C4H12Si (Pnma), pressure: 8 GPa by rVV10 => average volume per atom 6.6 Å³ per atom
Na2PdBr6 (R-3) by rev-vdW-DF2 => formation enthalpy -1.07 eV/atom
Ag2Li2TiS4 (I-42m) by PBEsol => computed Eg 1.69 eV
Ba2Cu2BiSb (P-4m2) by BEEF-vdW => average volume per atom 31.5 Å³ per atom
ZrS2O6 (P-3m1) by HSE06+D3(BJ) => onset of the high-absorption region (α ≥ 10/μm) 5.843 eV, reflectance (589 nm) 8.578 %, index of refraction at 589 nm 1.828, optical extinction coefficient at a wavelength of 589 nm 0.000, index of refraction at 193 nm 2.404, optical extinction coefficient at a wavelength of 193 nm 0.793
VCoNiSi3 (R3m), under uniaxial strain of +1.5% in the [1-100] direction by r2SCAN => onset of the high-absorption region (α ≥ 10/μm) 1.221 eV, reflectance (589 nm) 50.64 %, index of refraction at 589 nm 4.703, optical extinction coefficient at a wavelength of 589 nm 2.364, index of refraction at 193 nm 1.785, optical extinction coefficient at a wavelength of 193 nm 2.589
TiSnSe (P4/nmm) by r2SCAN => average volume per atom 20.3 Å³ per atom
AuIn3P2Te2 (P-4m2) by LDA => shear modulus (VRH average) 19.73 GPa, polycrystalline Young's modulus (Hill) 53.58 GPa, C11 88.87 GPa, C12 42.81 GPa, C13 55.00 GPa, C33 83.77 GPa
Ge8H19AlCl2N2 (P21) by rVV10 => formation enthalpy -0.07 eV/atom
MgSn2O3 (C2/m) by rev-vdW-DF2 (remark: doubtful) => hole effective mass (harmonic mean over directions) 1.271 mₑ
CsYHgSe3 (Cmcm), [010] axis strained by +1.5%, remaining dimensions unchanged by evGW0@r2SCAN => computed Eg 2.69 eV; vs experimental value: unstrained CsYHgSe3 (Cmcm): band gap 2.54 eV (single crystal, (001) face, single-crystal optical absorption)
CaBiF6 (C2/m) by LDA => average volume per atom 13.9 Å³ per atom
Zr6RuSi2 (P-62m) by HSE06 => electronic DOS in a window of about ±0.2 eV centered on the Fermi energy 0.853 states/eV per atom, shear modulus (VRH average) 57.82 GPa, polycrystalline Young's modulus (Hill) 151.2 GPa, C11 212.8 GPa, C12 80.95 GPa, C13 107.8 GPa
LaAu3O4 (Pm-3n) by TM => electronic DOS in a window of about ±0.4 eV centered on the Fermi energy 0.308 states/eV per atom
Ca2CuGe2 (C2/m), +0.5% uniaxial strain along [100] by r2SCAN => computed Eg 0.00 eV
Sc2Zr3N4 (P-3m1) by SevenNet-0 (machine-learned potential) => C44 56.53 GPa, VRH Poisson's ratio 0.325, polycrystalline longitudinal elastic wave velocity vl 6.670 km/s, vt (polycrystal) 3.398 km/s, elastic Debye temperature θD 478.9 K